Computed values

According to PBEsol, LaScO3 (space group P2/m) has an average volume per atom of 13.7 Å³ per atom. When LaScO3 (Pnma) is measured, the volume is 13.31 Å³/atom (diffraction).
At the PBE level, O3RuTi (space group R-3, no. 148) shows an average volume per atom of 10.5 Å³ per atom.